Calculated properties

According to SevenNet-l3i5 (machine-learned potential), Zr3Sc3Ru2Pd4 [I4/mmm] (+1.6% (110) biaxial strain, out-of-plane dimension fixed) (remark: without LO-TO splitting) has a highest phonon wavenumber at q = 0 (without LO–TO splitting) of 217 cm⁻¹.
According to PET-OMAD-S (machine-learned potential), ScGaAl2N4 [Cmmm] (remark: without LO-TO splitting) has a highest phonon wavenumber at q = 0 (without LO–TO splitting) of 736 cm⁻¹.
Measurements on AlZr3 (Pm-3m) find a volume of 21.18 Å³/atom (diffraction). At the DFT-HSE06 level, AlZr3 [P63/mmc] shows a V/N of 21 A^3/atom.
At the DFT-PBEsol level, potassium bismuth tungstate (KBiW2O8) [I-4] shows a V/N of 14 A^3/atom.